| formula | space group | case | experimental value | method | remark | result |
|---|---|---|---|---|---|---|
| triclinic CuLu$_{3}$O$_{6}$ | P-1 | uniaxial strain ε = -3% along [010] | - | MACE-MPA-0 (machine-learned potential) | - | ΔE vs. the undeformed cell 9.467 meV/atom; uniaxial stress σ (positive in tension) -8.125 GPa |
| MgO | - | - | volume = 9.34 Å³/atom (296 K, diffraction) | DFT-r2SCAN | - | V/N 9.2 Å^3/atom |
| tetragonal Al$_{2}$Hg$_{2}$Y | I4/mmm | - | - | PBEsol+SOC | - | V/N 20.7 Å^3/atom |
| BaSr2Ti3O9 | P4/mmm | +3% biaxial strain in the (100) plane | - | LDA+U | - | V/N 12.5 Å^3/atom |
| SrMn2O8 | P-3m1 | - | - | DFT (LDA) | - | calculated E$_{gap}$ 1.70 eV |
| tetragonal PbTaY | P4/nmm | - | - | DFT-HSE06 | - | calculated E$_{gap}$ 0.00 eV |
| SbAlO3 | R3m | - | - | AM05 | - | formation energy per atom -2.13 eV per atom |
| monoclinic Bi$_{4}$SSc$_{6}$Se | C2 | - | - | DFT-PBEsol | - | formation energy per atom -1.04 eV per atom |
| In2Ga2Al3Sb7 | R3m | - | - | DFT (LDA) | doubtful: it includes the strain energy of another functional's geometry | formation energy per atom -0.12 eV per atom |
| gamma′-AlCo$_{3}$ | - | spin-parallel state | - | vdW-DF2 | - | density of states within about 0.2 eV of the Fermi energy 1.532 states/eV per atom; mean magnitude of the group velocity on the Fermi surface 1.627 10⁵ m/s; spin polarisation of the electronic states near the Fermi level -79.53 %; largest on-site spin moment 1.308 μ_B |
| phi-AgIn2 | I4/mcm | +1.5% uniaxial strain along [110], other dimensions held | unstrained AgIn2 (C16, I4/mcm): band gap = 0 eV (a metal, no gap) | DFT-HSE06 | - | calculated E$_{gap}$ 0.00 eV |
| PbLa2Se3 | P-3m1 | - | - | SevenNet-0 (machine-learned potential) | - | single-crystal elastic constant C44 16.33 GPa; Poisson's ratio (Voigt–Reuss–Hill average) 0.399; longitudinal wave speed c$_{L}$ in a polycrystal 3.099 km/s; polycrystalline transverse sound velocity 1.272 km/s; Debye characteristic temperature from elastic data 138.1 K |